Benchmark for LiZnPS4 (I-4)

Lattice constant c
- calculated, PBEsol: 8.881 Å
- calculated, PBE: 9.089 Å
- calculated, r2SCAN: 8.971 Å
- lab: 8.914 Å (diffraction)

Band gap
- calculated, GW (G0W0@r²SCAN): 4.63 eV
- calculated, PBE: 2.68 eV
- calculated, HSE06@PBE: 3.81 eV
- calculated, PBE0: 4.58 eV
- calculated, HSE06: 3.80 eV
- calculated, r2SCAN: 3.08 eV
- calculated, rSCAN: 3.04 eV
- calculated, r²SCAN0: 4.81 eV
- calculated, r²SCAN+D4: 3.02 eV
- calculated, LDA: 2.49 eV
- calculated, mBJ: 3.61 eV
- calculated, rVV10: 2.61 eV
- calculated, PBE0@PBE: 4.57 eV
- calculated, PBEsol: 2.60 eV
- lab: 3.38 eV (powder, optical gap)

Volume
- calculated, r²SCAN+rVV10: 20.88 Å³/atom
- calculated, PET-OMat-S+D3(BJ) (machine-learned potential): 20.51 Å³/atom
- calculated, PBEsol: 20.8 Å³/atom
- calculated, PET-OMat-S (machine-learned potential): 21.98 Å³/atom
- calculated, MACE-MPA-0 (machine-learned potential): 21.6 Å³/atom
- calculated, r2SCAN: 21.35 Å³/atom
- calculated, PBE: 21.97 Å³/atom
- calculated, LDA: 19.84 Å³/atom
- calculated, optB86b-vdW: 20.98 Å³/atom
- calculated, PET-MAD-S 1.6+D3(BJ) (machine-learned potential): 20.78 Å³/atom
- calculated, SevenNet-l3i5 (machine-learned potential): 21.97 Å³/atom
- calculated, PET-MAD-S 1.6 (machine-learned potential): 21.42 Å³/atom
- calculated, AFQMC on the volume (with the RPA's size correction): 20.98 Å³/atom
- calculated, r²SCANh: 21.32 Å³/atom
- lab: 20.96 Å³/atom (diffraction)

Lattice constant a
- calculated, r2SCAN: 5.76 Å
- calculated, PBEsol: 5.723 Å
- calculated, PBE: 5.817 Å
- lab: 5.738 Å (diffraction)